Benchmark for ZnC4N2H4I2 (P21/m)

Volume. Calculations give 16.4 Å³/atom with r²SCAN+rVV10. Measurements give 16.81 Å³/atom (170 K, diffraction).